Computed values

When As1 Cu2 Na1 Te4 in I-42m is calculated with PBEsol (remark: doubtful: the gap is so narrow that the bands may be crossed or inverted), the computed band gap is 0.09 eV.
When Si1 Zn3 in P63/mmc is calculated with r2SCAN-L (remark: doubtful: it relaxed to a cell whose proportions differ from the given one's by over 8%), the computed band gap is 0.00 eV.
We ran DD-r2SCANH on Ca1 Cs1 H6 Ir1 in F-43m and found that its computed band gap is 5.38 eV.
We ran LDA on AlCl3 (aluminum chloride) in R-3c and found that its computed band gap is 3.34 eV.
We ran r2SCAN+rVV10 on Ca1 Cr4 Mn1 Se8 in F-43m and found that its computed band gap is 0.92 eV.
We ran HISS+SOC on Bi1 K2 S4 Y1 in P2/m (+0.75% uniaxial strain parallel to [100]) and found that its computed band gap is 2.52 eV.
When Cl6 Cs1 Na2 Rh1 in R-3 is calculated with DD-RSH-CAM, the computed band gap is 6.78 eV.
When zinc-blende AlAs in F-43m (+1.5% biaxial strain in the (110) plane, other dimensions held) is calculated with evGW0@r2SCAN, the computed band gap is 2.21 eV. In experiments on unstrained AlAs (F-43m), the band gap is 2.17 eV (300 K).
When WTa3Se4Te4 in P3m1 is calculated with HSE06, the computed band gap is 0.00 eV.
We ran SOGGA on C3 Pb1 Si3 Sn1 in Pm and found that its computed band gap is 0.00 eV.
When Ba4 Hf3 O12 Sn1 in P4/mmm is calculated with PBEsol, the computed band gap is 2.88 eV.
We ran HSE06 on Ge2 In1 O7 Y1 in C2 (biaxial ε∥ = -2%, (001) plane) and found that its computed band gap is 4.91 eV.
When C1 Si7 in I-42m (pressure: 7.5 GPa) is calculated with r²SCAN, the computed band gap is 0.50 eV.
We ran TPSS on La1 N1 Ni1 Si1 in P4/nmm and found that its computed band gap is 0.00 eV.
We ran r2SCAN+D3(BJ) on C1 Sc4 Se3 in Cmmm and found that its computed band gap is 0.00 eV.
When Cr4 Nb1 Sc1 in F-43m is calculated with MS-B86bl, the computed band gap is 0.00 eV.
We ran PBEsol on Nb2 Ta1 in C2/m (+1.5% strain along the [100] axis, no transverse cell relaxation) (remark: doubtful: it relaxed to a cell whose proportions differ from the given one's by over 8%) and found that its computed band gap is 0.00 eV.
We ran OFR2 on Ta1 Zn1 in P4/mmm and found that its computed band gap is 0.00 eV.
When Li1 Se2 Y1 in P4/mmm (in the LiYS2 lattice) is calculated with MN15-L, the computed band gap is 0.33 eV.
We ran r²SCAN on Al3 Cu2 Y1 in P6/mmm and found that its computed band gap is 0.00 eV.
When Rb4Au4Se2TeS in Imm2 (at 6 GPa) is calculated with LDA, the computed band gap is 1.47 eV.
When antifluorite lithium oxide is calculated with mBJ, the computed band gap is 7.51 eV. In experiments on Li2O (Fm-3m), the optical gap is 6.6 eV (optical absorption).
We ran r2SCAN+SOC on Ag1 Al1 Ta1 in P4/nmm and found that its computed band gap is 0.00 eV.
When H1 N1 Zr1 in F-43m is calculated with AM05, the computed band gap is 1.64 eV.
When Cu2 Fe1 Se4 Si1 in Fmm2 is calculated with HSE06, the computed band gap is 1.73 eV.
When C2 Cl4 Lu1 Sc3 in Pm is calculated with HSE06+D3(BJ), the computed band gap is 1.60 eV.
We ran r2SCAN-L on Mo2N (dimolybdenum nitride) in P63/mmc and found that its computed band gap is 0.00 eV. In experiments on Mo2N (phase not stated), the band gap is 0 eV (a metal, no gap).
We ran HSE06 on As1 La2 O2 Sb1 Zn2 in P4mm and found that its computed band gap is 0.90 eV.
When Au1 Co1 Sn4 in P4/mmm is calculated with r2SCAN+rVV10, the computed band gap is 0.00 eV.
When K1 La1 Rb1 Te4 Y1 in P2/m ((001) biaxial strain, ε∥ = +1.6%, ε⊥ = 0) is calculated with DD-RSH-CAM, the computed band gap is 2.64 eV.
We ran BLYP on Fe1 Ga1 Mn1 Pt1 in F-43m (in the MnFeNiGa lattice) and found that its computed band gap is 0.00 eV.
We ran HSE06 on In3Al2As5 in R3m (on the lattice of In3Al2P5) and found that its computed band gap is 1.44 eV.